Formula	Symmetry	Case	Functional	Remark	Result	measured
rhombohedral ScZn3AlO6	R3m, rhombohedral	-0.75% biaxial strain in the (11-20) plane	DFT-HSE06	-	volume 11.2 Å³ per atom	-
tetragonal Hg2Cd2S2TeSe	P4/mmm, tetragonal	-	PET-MAD-S 1.6 (machine-learned potential)	-	shear modulus (Hill average) 24.23 GPa; Young's modulus (Hill average) 64.31 GPa; elastic constant C11 87.43 GPa; elastic constant C12 48.07 GPa; elastic constant C13 41.86 GPa; elastic constant C33 123.6 GPa	-
monoclinic Ag5Te2Se	C2/c, monoclinic	-	DFT-r2SCAN	-	formation energy -0.04 eV per atom	-
cubic LaPt3	Pm-3m, cubic	-	OFR2	-	density of states within about 0.2 eV of the Fermi level 0.579 states/eV per atom; mean Fermi velocity 4.549 10⁵ m/s	-
trigonal LaErCu2Si2	P-3m1, trigonal	-	DFT-HSE06	-	density of states within about 0.2 eV of the Fermi level 0.217 states/eV per atom; spin polarisation near the Fermi level 10.58 %; largest spin moment on one atom 3.025 μB	-
triclinic C11H12FIN4O3	P1, triclinic	at 0.5 GPa	rVV10	-	electron effective mass 1.87 electron masses	-
trigonal Sn6SiC	P3m1, trigonal	-	PET-MAD-S 1.6 (machine-learned potential)	without LO-TO splitting	highest zone-center phonon 544 cm⁻¹	-
orthorhombic Nb2WReSe8	Pmm2, orthorhombic	-	rVV10	-	formation energy -0.53 eV per atom	-
monoclinic ordered SnTe0.125S0.875	Cm, monoclinic	-	SOGGA	doubtful: it includes the strain energy of another functional's geometry	formation energy -0.44 eV per atom	-
rhombohedral Cs4CrGeBr12	R-3m, rhombohedral	-3% uniaxial strain along [0001]	DFT-PBEsol	-	density of states within about 0.4 eV of the Fermi level 0.757 states/eV per atom; spin polarisation near the Fermi level 30.51 %; largest spin moment on one atom 2.161 μB; energy relative to the unstrained cell 1.929 meV/atom; uniaxial stress, positive in tension -0.632 GPa	-
Zn2VSe4	I-4	-	DFT-r2SCAN	-	formation energy -0.69 eV per atom	-
orthorhombic K2Pd2CoS4	Fmmm, orthorhombic	spins alternating (001) planes	DFT-PBEsol	-	density 3.991 g/cm³; mean distance to the nearest neighbour 2.481 Å	-
monoclinic SnMoS2Se2	Pm, monoclinic	at 8 GPa	r²SCAN+rVV10	-	lattice constant a 5.285 Å; lattice constant b 3.416 Å; lattice constant c 6.496 Å; density 6.190 g/cm³; mean distance to the nearest neighbour 2.451 Å; shortest distance from S to its first shell of neighbours 2.323 Å	-
tetragonal PbSnMgSe3	I4mm, tetragonal	-	HSEsol	-	calculated smallest direct gap 0.678 eV	-
rhombohedral MgTi2C	R3m, rhombohedral	-	DFT-r2SCAN	-	volume 15.5 Å³ per atom	-
trigonal Cd2PbS3	P-3m1, trigonal	-	SCAN	-	electron effective mass 0.23 electron masses	-
orthorhombic Ca2RuO4	Cmce, orthorhombic	at 4 GPa	DFT-r2SCAN	-	magnetic moment 0.29 μB per atom	-
WOBr2I2	P-1	P-1 order with 71% unlike pairs	r²SCAN+rVV10	-	energy relative to the C2/m order 6.345 meV/atom	-
cubic Rb3CrSe4	I-43m, cubic	-	N12	-	density of states within about 0.2 eV of the Fermi level 0.549 states/eV per atom; spin polarisation near the Fermi level 99.99 %; largest spin moment on one atom 1.046 μB	-
tetragonal CO2	P42/mnm, tetragonal	at 4 GPa	HSE06+D3	-	calculated band gap 8.51 eV	-
triclinic C8H6N2O2S4	P-1, triclinic	at 2 GPa	r²SCAN+D3(BJ)	-	volume 11.0 Å³ per atom	C8H6N2O2S4 (P-1) at ambient pressure: volume 12.81 Å³/atom (298 K, diffraction)
V2O5	P-1	-	LMBJ	-	calculated band gap 3.27 eV	V2O5 (orthorhombic Pmmn): optical gap 2.08 eV (powder, 300 K, UV-vis diffuse reflectance)
V3Cr5	P4/mmm	+2% biaxial strain in the (110) plane	rSCAN	-	density of states within about 0.2 eV of the Fermi level 0.610 states/eV per atom	-
hexagonal LaAu3Al2	P6/mmm, hexagonal	-	DFT-HSE06	-	lowest optical phonon at the zone centre (negative if imaginary) 11.67 cm⁻¹	-